DFT results

hybrid DFT (HSE06) predicts that Pca2₁ ZrO2 with 18.8% Tm on cation sites, compensated by vacancies on 4.69% of O sites (stress-free, one quasi-random Zr26Tm6O61 cell) (remark: not checked against measurements; the polar phase is strongly distorted) has an a of 5.239 Å, a unit-cell edge b of 5.125 Å and a unit-cell edge c of 5.145 Å.

DFT (r2SCAN) gives polar orthorhombic (Pca21) ZrO2 with Sn on 6.25% of the cation sites (stress-free, one quasi-random Zr30Sn2O64 cell) (remark: not checked against measurements) an a of 5.297 Å, a unit-cell edge b of 5.068 Å and a unit-cell edge c of 5.099 Å.

DFT (r2SCAN) predicts that Pca2_1 Hf0.5Zr0.5O2:(Y,Ga) with 3.12% Y and 3.12% Ga on the cation sublattice and 1.56% charge-compensating V_O on the O sublattice (stress-free, one quasi-random Hf15Zr15YGaO63 cell) (remark: not checked against measurements) has an a of 5.262 Å, a unit-cell edge b of 5.057 Å and a unit-cell edge c of 5.090 Å.

DFT-LDA predicts that polar orthorhombic HfO2 (space group Pca2_1) with 12.5% of the cations replaced by V and 6.25% of the anions replaced by N (stress-free, one quasi-random Hf28V4O60N4 cell) (remark: not checked against measurements) has an a of 5.216 Å, a unit-cell edge b of 4.950 Å and a unit-cell edge c of 4.989 Å.

DFT (r2SCAN) gives Y-substituted GaN in the zinc blende structure, with an Y cation site fraction of 25% (stress-free, one quasi-random Ga36Y12N48 cell) (remark: not checked against measurements) an a of 4.686 Å.

r²SCAN+rVV10 predicts that Si-alloyed polar Pca2₁ ZrO2 with Si on 6.25% of cation sites ((001) film at -1% biaxial strain, one quasi-random Zr30Si2O64 cell) (remark: not checked against measurements) has an a of 5.253 Å, a unit-cell edge b of 4.998 Å and a unit-cell edge c of 5.093 Å.

RPBE gives tungsten aluminum boride (WAlB) (Cmcm) a lattice constant a of 3.2387 Å, a unit-cell edge length b of 14.0601 Å and a unit-cell edge length c of 3.1352 Å. When it is measured, a = 3.202, b = 13.906, c = 3.102 Å (single crystal, 293 K, single-crystal diffraction, on the paper's own axes).

DFT (PBEsol) predicts that layer-ordered wurtzite AlN with Sc on 25% of cation sites, filling one basal plane after the next adjacent one (stress-free, Al36Sc12N48 cell) has an a of 3.199 Å and a unit-cell edge c of 5.119 Å.

DFT (r2SCAN) gives scandium-doped wurtzite AlN (20.8% of cation sites) (stress-free, one quasi-random Al38Sc10N48 cell) an a of 3.201 Å and a unit-cell edge c of 5.017 Å.

RPBE predicts that CrB-type nickel monoboride has a lattice constant a of 2.974 Å, a unit-cell edge length b of 7.411 Å and a unit-cell edge length c of 3.0002 Å. In experiments on it, a = 2.93 Å (oC8, on the paper's own axes).

DFT (r2SCAN) gives polar orthorhombic (Pca21) HfO2 with Gd on 12.5% of the cation sites and Nb on 12.5% of the cation sites (stress-free, one quasi-random Hf24Gd4Nb4O64 cell) (remark: not checked against measurements) an a of 5.282 Å, a unit-cell edge b of 5.067 Å and a unit-cell edge c of 5.097 Å.

DFT-LDA predicts that scandium-doped wurtzite AlN (8.33% of cation sites) (stress-free, one quasi-random Al44Sc4N48 cell) has an a of 3.125 Å and a unit-cell edge c of 4.952 Å.

DFT (PBEsol) gives lithium and titanium co-doped AlN, rocksalt phase, at 4.17% and 8.33% of the cation sites, respectively (stress-free, one quasi-random Al42Ti4Li2N48 cell) (remark: not checked against measurements) an a of 4.070 Å.

DFT (PBEsol) predicts that the perovskite compound BaSnO3 ((111) film at -2% biaxial strain, space group C2/c, pseudocubic axes a ≤ b ≤ c) (remark: not checked against measurements; its symmetry isn't settled) has a lattice constant a of 4.084 Å, a cell parameter along the b axis of 4.084 Å, a cell parameter along the c axis of 4.094 Å, a cell volume divided by the number of formula units of 68.24 Å3, an avg. ∠M–X–M (X = anion linking MX₆ octahedra) of 172.9 deg and a maximum deviation from 90° of the angles between lattice vectors of 1.4 deg.

DFT-LDA predicts that polar orthorhombic (Pca21) HfO2 with Mg on 6.25% of the cation sites and compensating vacancies on 3.12% of the O sites ((001) film at +2% biaxial strain, one quasi-random Hf30Mg2O62 cell) (remark: not checked against measurements) has an a of 5.259 Å, a unit-cell edge b of 5.082 Å and a unit-cell edge c of 4.952 Å.

DFT (r2SCAN) gives wurtzite AlN alloyed with Mg and Zr at 16.7% and 16.7% of the cation sites, respectively ((0001) film at 0% biaxial strain, one quasi-random Al32Mg8Zr8N48 cell) (remark: not checked against measurements) an a of 3.247 Å and a unit-cell edge c of 5.051 Å.

DFT-LDA gives beryllium-doped wurtzite ZnO (25% of cation sites) ((0001) film at 0% biaxial strain, one quasi-random Zn36Be12O48 cell) (remark: not checked against measurements) an a of 3.054 Å and a unit-cell edge c of 4.937 Å.

DFT (PBEsol) predicts that vacancy-compensated La-doped Pca2₁ ZrO2 (La on 12.5% of cation sites, vacancies on 3.12% of O sites) with the dopants filling adjacent cation planes normal to b in turn (stress-free, Zr28La4O62 cell) (remark: not checked against measurements) has an a of 5.283 Å, a unit-cell edge b of 5.137 Å and a unit-cell edge c of 5.149 Å.

r²SCAN+rVV10 predicts that an anatase cell of 8 TiO2 units in which vanadium replaces 1 of the titanium atoms and nitrogen replaces 1 of the oxygen atoms (lowest arrangement found, stress-free, space group Cm, the ideal anatase cell's axes a ≤ b) (remark: not checked against measurements) has a lattice constant a of 3.756 Å, a cell parameter along the b axis of 3.820 Å, a cell parameter along the c axis of 9.422 Å, a cell volume divided by the number of formula units of 33.80 Å3 and a maximum deviation from 90° of the angles between lattice vectors of 0.4 deg.

DFT (PBEsol) gives rocksalt-structured AlN with substitutional La at a cation fraction of 8.33% (stress-free, one quasi-random Al44La4N48 cell) (remark: not checked against measurements) an a of 4.213 Å.

DFT (PBEsol) predicts that Pca2₁ HfO2 with 6.25% Y on cation sites, compensated by vacancies on 1.56% of O sites ((111) film at +3% biaxial strain, one quasi-random Hf30Y2O63 cell) (remark: not checked against measurements) has an a of 5.305 Å, a unit-cell edge b of 5.102 Å and a unit-cell edge c of 5.115 Å.

r²SCAN+rVV10 gives zb-GaN with 2.08% of the cation sites and 2.08% of the N sites left vacant for charge compensation (stress-free, Ga47N47 cell) an a of 4.486 Å.

DFT-LDA predicts that orthorhombic Pca2₁ HfO2 with Ce on 12.5% of cation sites, the dopants ordered in consecutive neighbouring cation planes perpendicular to the polar phase's b axis (stress-free, Hf28Ce4O64 cell) has an a of 5.213 Å, a unit-cell edge b of 5.036 Å and a unit-cell edge c of 5.060 Å.

r²SCAN+rVV10 predicts that anatase TiO2 with 1 Pb for Ti and 1 O vacancy in 12 formula units (lowest arrangement found, stress-free, space group P1, the ideal anatase cell's axes a ≤ b) (remark: not checked against measurements; the anatase cell is partly reconstructed) has a lattice constant a of 3.486 Å, a cell parameter along the b axis of 3.724 Å, a cell parameter along the c axis of 10.826 Å, a cell volume divided by the number of formula units of 35.11 Å3 and a maximum deviation from 90° of the angles between lattice vectors of 2.5 deg.